Relaxed structures from a DFT study of interstitial Au in GeO2 (P42/mnm)

They can include metastable forms and reference structures, such as a clean host or a free molecule. Learned potentials proposed many of the starting structures, and made any amorphous part.

A periodic cell (AuGe32O64, charge +2, net moment 1 μB), relaxed in HSE06 with forces of up to 0.27 eV/Å left:
97
Lattice="0 8.8233 -5.7402 8.8233 0 -5.7402 -8.8233 0 -5.7402" pbc="T T T"
O 0.801 8.002 -15.769
O 1.266 5.811 -14.329
O 3.018 7.41 -14.329
O -1.372 7.464 -14.329
Ge -0.035 8.81 -14.329
Ge 4.376 8.806 -14.329
O 0.86 3.566 -12.901
O -0.895 5.236 -12.893
Ge -2.243 6.593 -12.907
O -3.586 7.948 -12.893
O 5.219 7.926 -12.895
O 0.8 8.002 -12.889
Ge 2.078 6.714 -12.809
O 3.413 5.373 -12.49
O -1.354 2.996 -11.477
Ge -0.041 4.392 -11.46
O -3.059 5.751 -11.459
O 5.766 5.75 -11.458
O -5.861 7.54 -11.499
O -1.363 7.493 -11.494
Ge -4.461 8.788 -11.457
Ge 4.362 8.788 -11.46
O 1.302 1.339 -11.444
O 3.038 3.016 -11.449
Ge 4.373 4.398 -11.362
O 1.216 5.821 -11.41
O 2.96 7.542 -11.418
O 7.461 7.493 -11.424
O -5.417 5.367 -10.428
O -3.508 3.463 -10.166
Ge -2.215 2.032 -10.119
Ge -6.746 6.713 -10.109
Ge -2.176 6.7 -10.074
O -0.865 0.851 -10.013
Ge 2.185 2.189 -10.014
O 0.795 3.544 -10.005
O 5.241 3.536 -9.999
O -0.922 5.247 -10.009
O 3.516 5.266 -9.967
Ge 2.169 6.625 -10.012
Ge 6.581 6.593 -10.011
O -3.604 7.926 -10.022
O 5.237 7.947 -10.024
O 0.809 7.967 -10.014
O -3.078 1.335 -8.589
O 1.308 1.338 -8.589
O 5.731 1.326 -8.588
O -5.771 2.8 -8.589
O 3.026 3.041 -8.589
O 7.448 3.034 -8.589
O -1.566 3.168 -8.589
Ge -3.171 4.124 -8.589
Ge 4.373 4.406 -8.589
Ge 8.763 4.382 -8.589
Ge 0.049 4.479 -8.588
Au -5.461 4.791 -8.591
O 5.742 5.743 -8.589
O -2.996 5.836 -8.589
O 1.314 5.788 -8.589
O -1.369 7.503 -8.589
O 3.014 7.475 -8.589
Ge -0.034 8.822 -8.589
Ge 4.366 8.79 -8.589
O 3.515 0.815 -7.164
O -0.865 0.851 -7.165
Ge 2.185 2.188 -7.164
Ge 6.592 2.183 -7.176
O 0.796 3.543 -7.172
O 5.242 3.537 -7.178
O -0.922 5.246 -7.169
O 3.516 5.265 -7.211
Ge 2.169 6.625 -7.165
O 0.81 7.968 -7.163
O -5.288 0.822 -7.143
Ge -2.215 2.033 -7.059
Ge -6.675 2.126 -7.138
Ge -2.176 6.7 -7.103
O -3.509 3.463 -7.012
Ge 8.802 0.006 -5.752
O 5.734 1.278 -5.769
Ge 4.373 4.398 -5.815
O 1.213 5.822 -5.769
Ge -0.022 0.005 -5.686
O -3.089 1.278 -5.668
O 1.302 1.338 -5.734
O -1.354 2.996 -5.701
O 3.039 3.014 -5.731
Ge -0.041 4.392 -5.718
O -5.308 0.816 -4.274
O -0.899 0.84 -4.284
O 3.536 0.823 -4.294
Ge 2.149 2.126 -4.301
Ge -2.231 2.183 -4.262
O 0.861 3.566 -4.277
O -0.895 5.236 -4.284
O 1.27 1.306 -2.849
O -0.899 0.84 -1.413

A periodic cell (AuGe32O64, charge +1), relaxed in HSE06 with forces of up to 0.18 eV/Å left:
97
Lattice="0 8.8233 -5.7402 8.8233 0 -5.7402 -8.8233 0 -5.7402" pbc="T T T"
O 0.842 7.956 -15.788
O 1.333 5.778 -14.354
Ge -0.012 8.81 -14.353
Ge -0.049 4.462 -14.312
O -1.35 7.458 -14.345
O 5.267 7.931 -12.951
O 0.851 3.648 -12.892
O -0.881 5.289 -12.897
Ge -2.203 6.602 -12.924
Ge 2.207 6.631 -12.92
O -3.535 7.945 -12.899
O 0.85 7.971 -12.913
O 1.329 1.345 -11.457
O -1.337 3.082 -11.493
Ge -4.386 4.439 -11.495
Ge -0.017 4.426 -11.466
O 1.351 5.748 -11.499
O -3.076 5.759 -11.488
O -5.784 7.473 -11.498
O -1.397 7.471 -11.49
O 3.063 7.468 -11.457
Ge -0.051 8.811 -11.496
Ge 4.525 8.774 -11.536
Ge 8.801 8.799 -11.471
Ge -2.175 2.228 -10.073
Ge 2.184 2.199 -10.05
O -3.568 3.548 -10.054
O 5.256 3.541 -10.052
O 0.852 3.564 -10.053
O -5.294 5.249 -10.062
O 3.554 5.211 -10.061
Ge 2.21 6.48 -10.066
Ge -6.633 6.626 -10.053
Ge -2.242 6.606 -10.062
O 0.686 7.836 -10.073
O 5.338 7.876 -10.05
O -3.585 7.967 -10.062
O -0.859 0.844 -10.044
O -0.871 5.276 -10.05
Ge 6.633 6.57 -10.044
Ge -4.137 0.006 -8.604
O 1.333 1.337 -8.635
O -2.944 1.358 -8.591
O 3.051 3.046 -8.621
O -5.833 3.109 -8.617
O -1.344 3.079 -8.621
O 7.458 3.073 -8.605
Ge -4.415 4.424 -8.62
Ge -0.008 4.4 -8.625
Ge 4.412 4.393 -8.61
O -3.088 5.745 -8.628
O 1.333 5.73 -8.615
O 5.761 5.734 -8.603
O -1.431 7.439 -8.61
O 3.086 7.361 -8.627
O -5.77 7.471 -8.621
Ge -0.22 8.792 -8.549
O -0.87 0.846 -7.18
O 3.567 0.837 -7.179
O -5.221 0.863 -7.204
Ge -2.173 2.231 -7.16
Ge 2.182 2.174 -7.226
Ge 6.608 2.219 -7.182
O -3.574 3.534 -7.199
O 0.837 3.581 -7.185
O 5.262 3.551 -7.178
O -5.27 5.266 -7.18
O -0.888 5.271 -7.205
O 3.554 5.258 -7.184
Ge -2.242 6.573 -7.17
Ge 2.188 6.592 -7.179
O 0.807 7.952 -7.193
Ge -6.685 2.245 -7.14
O 1.265 1.443 -5.826
O 5.83 1.353 -5.772
O 3.068 3.106 -5.816
Ge -4.413 4.382 -5.763
Ge -0.056 4.463 -5.786
Ge -4.439 0.018 -5.748
O -3.057 1.357 -5.749
O -5.777 3.051 -5.748
O -1.357 3.081 -5.736
O -3.073 5.72 -5.749
O 1.326 5.764 -5.749
O -1.355 7.416 -5.746
O 4.042 0.95 -4.391
Ge 2.131 2.585 -4.42
O -0.891 0.849 -4.303
O -5.283 0.86 -4.317
Ge -2.233 2.211 -4.307
O 0.768 3.652 -4.316
O -0.881 5.268 -4.303
Au 2.265 0.463 -3.67
Ge -4.433 0.01 -2.893
O -3.071 1.351 -2.88
O 0.916 1.529 -2.564
O -1.014 0.758 -1.37

A periodic cell (AuGe32O64, net moment 1 μB), relaxed in HSE06 with forces of up to 0.13 eV/Å left:
97
Lattice="0 8.8233 -5.7402 8.8233 0 -5.7402 -8.8233 0 -5.7402" pbc="T T T"
O 0.838 7.96 -15.786
O 1.331 5.76 -14.325
O -1.331 7.448 -14.349
O 3.048 7.462 -14.347
Ge 0.004 8.816 -14.333
O 0.841 3.614 -12.909
O -0.858 5.281 -12.897
Ge -2.189 6.613 -12.912
Ge 2.217 6.635 -12.898
O -3.47 7.989 -12.946
O 0.858 7.968 -12.9
O 5.252 7.983 -12.911
O -1.339 3.085 -11.472
O 3.042 3.09 -11.464
Ge -4.389 4.396 -11.457
Ge 0.002 4.445 -11.455
Ge 4.412 4.428 -11.476
O -3.064 5.771 -11.47
O 1.357 5.788 -11.465
O 5.749 5.768 -11.476
O -1.354 7.489 -11.466
O 3.07 7.484 -11.472
O 7.42 7.471 -11.466
O -5.704 7.101 -11.433
O 1.052 1.546 -11.302
Ge -2.176 2.233 -10.057
O 5.27 7.968 -10.058
O -0.919 0.815 -9.998
Ge 2.171 2.24 -10
O -3.538 3.548 -10.032
O 0.868 3.641 -10.013
O 5.277 3.555 -10.048
O -5.255 5.228 -10.024
O -0.861 5.298 -10.037
O 3.564 5.267 -10.034
Ge -6.658 6.541 -10.014
Ge -2.194 6.617 -10.035
Ge 2.226 6.646 -10.033
Ge 6.6 6.605 -10.027
O -3.518 7.989 -9.994
O 0.856 7.983 -10.029
Ge -4.329 0.038 -8.655
O -2.902 1.342 -8.655
O -5.856 3.22 -8.682
Ge 4.38 0.033 -8.576
O 1.325 1.367 -8.573
O 5.791 1.373 -8.598
O -1.318 3.105 -8.621
O 3.035 3.096 -8.586
O 7.483 3.091 -8.586
Ge -4.399 4.427 -8.607
Ge -0.012 4.436 -8.596
Ge 4.43 4.381 -8.619
Ge 8.803 4.436 -8.614
O -3.071 5.777 -8.609
O 1.34 5.763 -8.61
O 5.754 5.754 -8.599
O 3.073 7.444 -8.581
O -1.368 7.484 -8.603
O -4.886 1.316 -7.545
O -0.839 0.862 -7.159
Ge -2.158 2.247 -7.211
Ge 2.189 2.223 -7.164
Ge 6.611 2.216 -7.162
Ge -6.607 2.396 -7.242
O -3.54 3.579 -7.181
O 0.842 3.571 -7.172
O 5.285 3.552 -7.163
O 3.571 5.179 -7.188
O -5.268 5.272 -7.164
O -0.882 5.282 -7.177
Ge 2.227 6.407 -7.168
Ge -2.226 6.622 -7.178
O 0.722 7.93 -7.163
O 3.546 0.876 -7.147
Au -6.292 0.16 -6.424
Ge 0.008 0.006 -5.729
Ge 4.408 0.026 -5.742
Ge 8.679 0.01 -5.692
Ge -4.106 0.082 -5.691
O -2.948 1.421 -5.724
O 1.34 1.364 -5.738
O 5.776 1.361 -5.736
O -1.345 3.093 -5.743
O 3.053 3.071 -5.738
Ge -0.035 4.404 -5.737
O 1.269 5.7 -5.734
O -0.854 0.87 -4.297
O 3.564 0.869 -4.339
Ge 2.192 2.217 -4.32
Ge -2.158 2.252 -4.269
O 0.812 3.561 -4.304
O -0.887 5.272 -4.294
O -5.226 0.962 -4.171
Ge -0.028 0.019 -2.866
O 1.32 1.398 -2.895
O -0.885 0.876 -1.428

A periodic cell (AuGe32O64, charge -1), relaxed in HSE06 with forces of up to 0.12 eV/Å left:
97
Lattice="0 8.8233 -5.7402 8.8233 0 -5.7402 -8.8233 0 -5.7402" pbc="T T T"
O 0.817 7.928 -15.763
O -1.312 7.419 -14.352
O 1.337 5.739 -14.32
O 3.039 7.461 -14.347
Ge -0.005 8.812 -14.327
O -3.428 7.964 -13.006
O 0.861 3.568 -12.908
O -0.841 5.259 -12.895
Ge -2.17 6.588 -12.923
Ge 2.22 6.629 -12.898
O 0.854 7.956 -12.895
O 5.248 7.976 -12.919
O -1.339 3.076 -11.472
O 3.038 3.137 -11.451
Ge -4.4 4.413 -11.466
Ge 0.03 4.416 -11.464
Ge 4.412 4.432 -11.468
O -3.053 5.771 -11.476
O 1.368 5.776 -11.465
O 5.753 5.763 -11.475
O -1.352 7.487 -11.47
O 3.068 7.481 -11.474
O 7.42 7.464 -11.468
O -5.766 7.118 -11.428
Ge 8.687 8.821 -11.419
O 0.967 1.52 -11.236
Ge -2.172 2.221 -10.056
O 5.256 7.964 -10.055
O -0.953 0.772 -9.988
Ge 2.167 2.232 -9.987
O -3.545 3.541 -10.04
O 0.874 3.639 -10.008
O 5.267 3.553 -10.037
O -5.227 5.261 -10.031
O -0.85 5.293 -10.047
O 3.577 5.296 -10.024
Ge -6.674 6.53 -10.012
Ge -2.184 6.62 -10.037
Ge 2.231 6.647 -10.029
Ge 6.599 6.6 -10.025
O -3.511 7.988 -9.996
O 0.855 7.971 -10.034
O 3.572 1.04 -9.803
Ge -4.373 0.056 -8.659
O -2.856 1.313 -8.66
O -5.901 3.304 -8.726
Ge 4.366 0.041 -8.587
O 1.297 1.377 -8.554
O -1.319 3.109 -8.624
O 2.996 3.146 -8.565
O 7.479 3.081 -8.584
Ge -4.391 4.433 -8.617
Ge -0.012 4.44 -8.596
Ge 4.411 4.39 -8.606
O 5.766 5.733 -8.603
O -3.057 5.773 -8.613
O 1.346 5.766 -8.608
O -1.353 7.482 -8.603
O 3.052 7.487 -8.573
O -4.875 1.423 -7.69
Ge -6.474 2.369 -7.282
O -0.84 0.854 -7.151
Ge -2.172 2.239 -7.216
Ge 2.184 2.228 -7.165
Ge 6.618 2.207 -7.164
O 5.274 3.549 -7.16
O -3.538 3.59 -7.184
O 0.821 3.566 -7.169
O 3.572 5.224 -7.184
O -5.252 5.287 -7.167
O -0.885 5.286 -7.18
Ge 2.188 6.475 -7.156
Ge -2.224 6.625 -7.181
O 0.746 7.9 -7.156
O 3.549 0.881 -7.136
Au -6.302 0.284 -6.254
Ge -4.074 0.014 -5.771
Ge 4.412 0.019 -5.752
Ge 0.008 0.006 -5.728
O 5.787 1.349 -5.744
O -2.94 1.407 -5.733
O 1.337 1.362 -5.745
O -1.36 3.097 -5.746
O 3.037 3.091 -5.743
Ge -0.049 4.399 -5.734
O 1.256 5.675 -5.724
O 3.559 0.873 -4.382
O -0.845 0.868 -4.295
Ge -2.17 2.241 -4.274
Ge 2.19 2.215 -4.332
O 0.79 3.531 -4.311
O -0.888 5.258 -4.283
Ge 0.003 0.021 -2.86
O -3.018 1.361 -2.854
O 1.347 1.377 -2.913
Ge -0.001 4.401 -2.866
O -0.872 0.854 -1.431

A periodic cell (AuGe32O64, charge +5), relaxed in DD-RSH-CAM with forces of up to 0.18 eV/Å left:
97
Lattice="0 8.8233 -5.7402 8.8233 0 -5.7402 -8.8233 0 -5.7402" pbc="T T T"
O 0.992 8.097 -15.971
O -1.301 7.454 -14.382
O 1.317 5.793 -14.349
Ge -2.163 6.483 -12.993
O -3.518 7.928 -12.996
O 0.837 3.647 -12.934
O -0.837 5.283 -12.91
Ge 2.207 6.644 -12.911
O 0.832 8.02 -12.917
O 5.247 7.98 -12.931
O 1.266 1.597 -11.481
O -1.34 3.046 -11.481
O 3.038 3.166 -11.481
Ge -0.008 4.437 -11.481
Ge 4.391 4.483 -11.481
O -3.03 5.765 -11.481
O 1.332 5.811 -11.481
O 5.734 5.786 -11.481
O -5.632 7.179 -11.481
O 7.409 7.421 -11.481
O 3.041 7.495 -11.48
O -1.525 7.619 -11.481
Ge -3.072 8.605 -11.48
Ge 8.464 8.8 -11.481
O 5.257 3.59 -10.063
O -0.837 5.283 -10.051
Ge 2.207 6.644 -10.051
O -0.9 0.84 -10.016
Ge -2.255 2.229 -10.046
Ge 2.187 2.449 -9.985
O -3.532 3.56 -10.036
O 0.836 3.646 -10.028
O -5.216 5.186 -10.04
O 3.547 5.289 -10.023
Ge -6.552 6.37 -10.01
Ge -2.163 6.483 -9.968
Ge 6.567 6.604 -10.038
O -3.518 7.928 -9.965
O 0.832 8.02 -10.044
O 5.246 7.981 -10.031
O 5.719 1.385 -8.656
O -5.786 7.459 -8.666
Ge 4.367 0.007 -8.6
Ge -0.025 0.095 -8.553
O -3.105 1.386 -8.565
O 1.309 1.43 -8.617
O -5.739 3.091 -8.639
O -1.348 3.076 -8.638
O 3.083 3.092 -8.582
O 7.475 3.076 -8.583
Ge -4.387 4.4 -8.588
Ge -0.02 4.432 -8.575
Ge 4.436 4.399 -8.634
O -3.058 5.739 -8.595
O 5.765 5.739 -8.627
O 1.317 5.792 -8.612
O -1.301 7.454 -8.579
O 3.037 7.459 -8.555
O 3.533 0.854 -7.19
Ge 2.212 2.23 -7.171
Ge 6.568 2.229 -7.175
Ge -2.191 2.338 -7.209
Ge -6.637 2.45 -7.236
O -3.566 3.59 -7.159
O 0.858 3.585 -7.178
O 5.292 3.56 -7.186
O 3.609 5.185 -7.182
O -5.277 5.289 -7.198
O -0.875 5.274 -7.17
Ge 2.272 6.369 -7.211
Ge -2.256 6.604 -7.184
O -5.423 0.911 -7.13
O -0.901 0.884 -7.14
O 0.993 8.098 -6.99
Au -6.478 0.041 -5.737
Ge 4.395 -0.001 -5.741
Ge 0.107 0.116 -5.741
O 5.77 1.34 -5.74
O 1.365 1.408 -5.741
O -3.041 1.473 -5.74
O -1.351 3.103 -5.74
O 3.08 3.051 -5.741
Ge 4.459 4.342 -5.741
Ge -0.02 4.411 -5.741
O 1.343 5.716 -5.741
O -5.421 0.912 -4.352
O -0.9 0.884 -4.342
O 3.533 0.853 -4.292
Ge 2.212 2.23 -4.311
Ge -2.191 2.338 -4.272
O 0.858 3.586 -4.303
O -0.875 5.274 -4.312
Ge 4.367 0.008 -2.881
Ge -0.025 0.095 -2.929
O 1.31 1.43 -2.865
Ge -0.021 4.433 -2.906
O -0.899 0.84 -1.465

A periodic cell (AuGe32O64, charge +4, net moment 1 μB), relaxed in DD-RSH-CAM with forces of up to 0.23 eV/Å left:
97
Lattice="0 8.8233 -5.7402 8.8233 0 -5.7402 -8.8233 0 -5.7402" pbc="T T T"
O 0.852 7.936 -15.765
O -1.344 7.445 -14.347
O 0.646 3.503 -12.917
Au 2.202 4.591 -12.927
O -0.925 5.24 -12.919
Ge -2.231 6.581 -12.92
O -3.54 7.913 -12.917
Ge 2.466 7.912 -12.921
O 0.776 7.986 -12.92
O 5.3 7.975 -12.915
O -1.4 3.029 -11.464
O 1.317 5.631 -11.489
O -3.047 5.736 -11.461
O -5.744 7.417 -11.471
O -1.34 7.447 -11.497
Ge -4.365 8.741 -11.471
Ge -0.185 4.382 -11.424
O 3.139 7.488 -11.398
O -0.853 0.842 -10.077
O 0.818 3.501 -10.052
O 3.6 5.204 -10.096
Ge -6.626 6.548 -10.068
Ge -2.15 6.617 -10.069
O -3.484 7.937 -10.064
O 0.858 7.922 -10.084
Ge -2.193 2.169 -10.013
Ge 2.201 2.177 -10.027
O -3.547 3.506 -10.045
O 5.296 3.508 -10.031
O -5.227 5.215 -9.995
O -0.86 5.259 -10.018
Ge 2.213 6.535 -10.05
Ge 6.659 6.615 -10.032
O 5.326 7.95 -10.032
Ge -0.086 0.008 -8.658
Ge 8.625 4.393 -8.68
O -7.604 5.695 -8.713
O -5.684 7.469 -8.693
O -3.038 1.306 -8.606
O 1.368 1.297 -8.594
O -1.345 3.036 -8.612
O 3.065 3.007 -8.599
Ge 0.011 4.384 -8.614
Ge 4.423 4.389 -8.601
Ge -4.146 4.452 -8.639
O 1.378 5.715 -8.626
O 5.77 5.739 -8.633
O -2.947 5.785 -8.621
O 3.082 7.417 -8.637
O -1.315 7.474 -8.618
Ge 4.453 8.745 -8.618
Ge 0.022 8.766 -8.609
O -5.843 3.162 -8.432
O 3.443 0.645 -7.173
O -5.191 0.741 -7.178
O -0.859 0.835 -7.18
Ge -2.178 2.155 -7.176
Ge 6.635 2.186 -7.176
Ge 2.127 2.282 -7.178
O -3.478 3.512 -7.175
O 0.835 3.543 -7.18
O 5.263 3.525 -7.171
O -0.82 5.25 -7.185
O 3.568 5.224 -7.176
O -4.91 5.377 -7.164
Ge -2.107 6.631 -7.176
Ge 2.234 6.579 -7.186
O 0.894 7.95 -7.183
Ge -6.524 1.867 -7.143
O 1.36 1.296 -5.764
O 5.776 1.354 -5.75
O -5.773 2.998 -5.793
Ge 0.004 4.389 -5.754
O 1.371 5.718 -5.755
Ge -0.085 0.004 -5.706
Ge 4.577 0.024 -5.663
O -7.447 1.277 -5.722
O -3.033 1.303 -5.742
O -1.34 3.029 -5.745
O 3.051 3.013 -5.737
Ge -4.156 4.423 -5.702
Ge 4.419 4.396 -5.742
O -2.958 5.781 -5.736
O -1.32 7.473 -5.738
Ge 0.013 8.77 -5.749
O -0.891 5.242 -4.357
O -5.205 0.831 -4.317
O -0.836 0.842 -4.277
O 3.611 0.876 -4.274
Ge -2.189 2.167 -4.337
Ge 2.161 2.18 -4.332
O 0.811 3.5 -4.306
Ge -4.234 0.006 -2.95
O -3.041 1.347 -2.861
O 1.407 1.302 -2.873
O -1.395 3.025 -2.887
O -0.817 0.844 -1.44

A periodic cell (AuGe32O64, charge +2, net moment 1 μB), relaxed in DD-RSH-CAM with forces of up to 0.15 eV/Å left:
97
Lattice="0 8.8233 -5.7402 8.8233 0 -5.7402 -8.8233 0 -5.7402" pbc="T T T"
O 0.799 8.004 -15.769
O 1.264 5.812 -14.329
O 3.018 7.402 -14.329
O -1.376 7.463 -14.329
Ge -0.034 8.807 -14.329
Ge 4.378 8.804 -14.329
O 0.845 3.565 -12.896
O -0.894 5.235 -12.891
Ge -2.243 6.595 -12.906
O 5.22 7.93 -12.896
O -3.591 7.954 -12.894
O 0.799 8.004 -12.888
Ge 2.073 6.706 -12.813
O 3.401 5.356 -12.487
O -1.36 2.99 -11.476
Ge -0.041 4.394 -11.46
O -3.056 5.761 -11.459
O 5.768 5.76 -11.458
O -5.862 7.531 -11.494
O -1.365 7.493 -11.493
Ge -4.466 8.788 -11.459
Ge 4.358 8.788 -11.459
O 1.303 1.339 -11.444
O 3.035 3.006 -11.445
Ge 4.367 4.401 -11.364
O 1.219 5.825 -11.408
O 2.961 7.533 -11.423
O 7.459 7.493 -11.425
O -5.426 5.353 -10.431
O -3.5 3.47 -10.16
Ge -2.215 2.026 -10.124
Ge -6.751 6.706 -10.105
Ge -2.174 6.704 -10.076
O -0.865 0.843 -10.014
Ge 2.186 2.186 -10.014
O 5.236 3.544 -10.001
O 0.796 3.55 -10.006
O -0.913 5.247 -10.009
O 3.519 5.263 -9.966
Ge 2.17 6.629 -10.015
Ge 6.581 6.596 -10.011
O -3.604 7.93 -10.022
O 0.805 7.97 -10.016
O 5.233 7.954 -10.024
O -3.075 1.338 -8.589
O 1.31 1.339 -8.589
O 5.732 1.332 -8.589
O -5.813 2.813 -8.589
O 3.023 3.033 -8.589
O 7.441 3.036 -8.589
O -1.556 3.155 -8.589
Ge -3.116 4.117 -8.589
Ge 4.373 4.408 -8.588
Ge 8.764 4.386 -8.589
Ge 0.064 4.488 -8.589
Au -5.433 4.798 -8.587
O -2.975 5.834 -8.589
O 1.322 5.795 -8.589
O 5.745 5.75 -8.589
O -1.371 7.505 -8.588
O 3.011 7.473 -8.589
Ge 4.362 8.793 -8.589
O -0.865 0.843 -7.164
O 3.517 0.808 -7.165
Ge 2.186 2.186 -7.164
Ge 6.593 2.184 -7.177
O 5.237 3.543 -7.176
O 0.796 3.55 -7.171
O -0.913 5.247 -7.17
O 3.518 5.263 -7.212
Ge 2.17 6.629 -7.163
O 0.806 7.97 -7.162
O -5.291 0.82 -7.145
Ge -2.215 2.026 -7.054
Ge -6.681 2.127 -7.138
Ge -2.175 6.704 -7.102
O -3.5 3.47 -7.018
Ge 8.802 0.004 -5.751
O 5.731 1.282 -5.771
Ge 4.368 4.401 -5.815
O 1.219 5.826 -5.77
Ge -0.021 0.004 -5.686
O -3.093 1.282 -5.667
O 1.303 1.339 -5.733
O -1.36 2.991 -5.702
O 3.035 3.005 -5.733
Ge -0.041 4.394 -5.718
O -5.306 0.808 -4.273
O -0.897 0.838 -4.286
O 3.534 0.821 -4.293
Ge 2.143 2.127 -4.3
Ge -2.231 2.184 -4.261
O 0.846 3.566 -4.281
O -0.894 5.235 -4.286
Ge -0.034 0 -2.849
O 1.268 1.302 -2.849
O -0.897 0.838 -1.412

A periodic cell (AuGe32O64, charge +1), relaxed in DD-RSH-CAM with forces of up to 0.23 eV/Å left:
97
Lattice="0 8.8233 -5.7402 8.8233 0 -5.7402 -8.8233 0 -5.7402" pbc="T T T"
O 0.837 7.958 -15.788
O 1.334 5.779 -14.353
Ge -0.012 8.809 -14.351
Ge -0.054 4.465 -14.313
O -1.347 7.45 -14.342
O 5.266 7.93 -12.951
O 0.84 3.645 -12.895
O -0.878 5.287 -12.896
Ge -2.2 6.6 -12.921
Ge 2.205 6.632 -12.918
O -3.534 7.942 -12.903
O 0.848 7.977 -12.909
O 1.331 1.347 -11.456
O -1.343 3.079 -11.491
Ge -4.381 4.444 -11.5
Ge -0.018 4.425 -11.464
O -3.072 5.762 -11.486
O 1.35 5.753 -11.495
O -5.789 7.467 -11.502
O -1.397 7.466 -11.487
O 3.059 7.462 -11.456
Ge -0.055 8.81 -11.491
Ge 4.535 8.763 -11.536
Ge 8.797 8.797 -11.473
Ge -2.173 2.229 -10.071
Ge 2.185 2.198 -10.052
O 5.251 3.541 -10.052
O -3.576 3.551 -10.053
O 0.847 3.565 -10.053
O -5.293 5.244 -10.063
O 3.557 5.209 -10.059
Ge 2.212 6.482 -10.06
Ge -6.635 6.629 -10.054
Ge -2.241 6.608 -10.062
O 0.688 7.863 -10.065
O -3.59 7.97 -10.064
O -0.856 0.838 -10.045
O -0.87 5.271 -10.05
Ge 6.636 6.565 -10.046
O 5.353 7.859 -10.046
Ge -4.114 0.007 -8.608
O 1.338 1.34 -8.636
O -2.936 1.364 -8.589
O 3.045 3.04 -8.62
O -5.846 3.12 -8.615
O -1.344 3.078 -8.621
O 7.455 3.072 -8.605
Ge -4.412 4.428 -8.617
Ge -0.008 4.401 -8.625
Ge 4.414 4.394 -8.61
O 1.328 5.729 -8.617
O 5.772 5.73 -8.601
O -3.085 5.75 -8.629
O -1.435 7.436 -8.611
O 3.056 7.37 -8.639
O -5.774 7.468 -8.62
Ge -0.221 8.789 -8.548
O -0.867 0.842 -7.178
O 3.573 0.828 -7.177
O -5.21 0.853 -7.207
Ge -2.17 2.233 -7.16
Ge 2.183 2.171 -7.226
Ge 6.607 2.216 -7.183
O -3.578 3.538 -7.198
O 0.832 3.587 -7.184
O 5.259 3.553 -7.179
O -5.267 5.266 -7.178
O -0.887 5.269 -7.205
O 3.559 5.26 -7.189
Ge -2.239 6.571 -7.17
Ge 2.184 6.593 -7.186
O 0.799 7.95 -7.19
Ge -6.697 2.249 -7.136
Ge -4.439 0.017 -5.752
O -3.053 1.362 -5.751
O 5.83 1.359 -5.771
O 1.269 1.455 -5.828
O 3.073 3.11 -5.819
Ge -4.413 4.383 -5.761
Ge -0.061 4.466 -5.788
O -3.07 5.719 -5.754
O 1.33 5.765 -5.75
O -5.783 3.049 -5.75
O -1.362 3.081 -5.737
O -1.356 7.412 -5.748
O 4.057 0.905 -4.378
Ge 2.132 2.614 -4.428
O -5.28 0.856 -4.319
O -0.892 0.851 -4.302
Ge -2.233 2.21 -4.306
O 0.758 3.658 -4.316
O -0.879 5.269 -4.303
Au 2.273 0.506 -3.679
Ge -4.434 0.009 -2.896
O -3.072 1.353 -2.881
O 0.924 1.498 -2.554
O -1.016 0.756 -1.37

A periodic cell (AuGe32O64, net moment 1 μB), relaxed in DD-RSH-CAM with forces of up to 0.15 eV/Å left:
97
Lattice="0 8.8233 -5.7402 8.8233 0 -5.7402 -8.8233 0 -5.7402" pbc="T T T"
O 0.834 7.96 -15.784
O -1.331 7.442 -14.351
O 1.331 5.759 -14.327
O 3.041 7.456 -14.345
Ge 0.003 8.817 -14.334
O -3.457 7.993 -12.955
O 0.839 3.614 -12.909
O -0.852 5.276 -12.896
Ge -2.186 6.61 -12.915
Ge 2.215 6.635 -12.896
O 0.852 7.971 -12.898
O 5.247 7.989 -12.912
O -1.344 3.081 -11.471
O 3.037 3.087 -11.471
Ge -4.389 4.398 -11.459
Ge 0.004 4.441 -11.455
Ge 4.414 4.428 -11.477
O -3.058 5.778 -11.472
O 1.358 5.792 -11.462
O 5.75 5.771 -11.477
O -1.357 7.488 -11.463
O 3.065 7.478 -11.47
O 7.42 7.47 -11.466
O -5.745 7.091 -11.445
O 1.065 1.53 -11.305
Ge -2.176 2.231 -10.056
O 5.267 7.973 -10.054
O -0.916 0.814 -10.001
Ge 2.168 2.233 -10
O -3.539 3.556 -10.036
O 0.861 3.637 -10.015
O 5.274 3.559 -10.047
O -5.247 5.234 -10.027
O -0.857 5.293 -10.038
O 3.567 5.262 -10.036
Ge -6.665 6.537 -10.013
Ge -2.188 6.613 -10.033
Ge 2.225 6.647 -10.028
Ge 6.604 6.603 -10.03
O -3.515 7.991 -9.99
O 0.853 7.989 -10.024
Ge -4.326 0.041 -8.657
O -2.902 1.35 -8.654
O -5.858 3.232 -8.689
Ge 4.373 0.034 -8.575
O 1.325 1.37 -8.569
O 5.792 1.379 -8.601
O -1.32 3.102 -8.619
O 3.026 3.095 -8.586
O 7.479 3.092 -8.587
Ge -4.396 4.434 -8.61
Ge -0.013 4.432 -8.597
Ge 4.428 4.38 -8.62
Ge 8.802 4.433 -8.613
O -3.066 5.781 -8.607
O 1.336 5.762 -8.605
O 5.757 5.758 -8.602
O 3.065 7.438 -8.579
O -1.366 7.479 -8.6
O -4.909 1.32 -7.574
Ge -6.597 2.412 -7.252
O -0.838 0.858 -7.158
Ge -2.156 2.249 -7.211
Ge 2.188 2.224 -7.163
Ge 6.61 2.216 -7.164
O -3.542 3.583 -7.183
O 0.834 3.568 -7.172
O 5.282 3.555 -7.163
O 3.575 5.174 -7.189
O -5.265 5.271 -7.164
O -0.883 5.274 -7.178
Ge 2.227 6.396 -7.165
Ge -2.222 6.622 -7.174
O 0.724 7.954 -7.151
O 3.547 0.872 -7.146
Au -6.267 0.173 -6.415
Ge 0.01 0.009 -5.726
Ge 4.407 0.025 -5.745
Ge 8.686 0.013 -5.695
Ge -4.075 0.074 -5.693
O -2.941 1.425 -5.724
O 1.343 1.367 -5.735
O 5.778 1.367 -5.737
O -1.345 3.09 -5.743
O 3.048 3.07 -5.738
Ge -0.038 4.4 -5.736
O 1.262 5.686 -5.734
O -0.847 0.871 -4.292
O 3.568 0.862 -4.346
Ge 2.195 2.219 -4.321
Ge -2.156 2.254 -4.267
O 0.805 3.556 -4.3
O -0.887 5.267 -4.292
O -5.233 0.963 -4.157
Ge -0.026 0.02 -2.857
O 1.335 1.405 -2.884
O -0.89 0.878 -1.428
